First-principles data

[rMS-RPBEl] HfNb3Si2C6 in P3m1, on the lattice of HfTi3Si2C6: theoretical band gap = 0.00 eV
[r2SCAN+D3(BJ)] C3S8 in P-1: atomic volume = 20.4 Å^3/atom [lab value: volume 20.98 Å³/atom (diffraction)]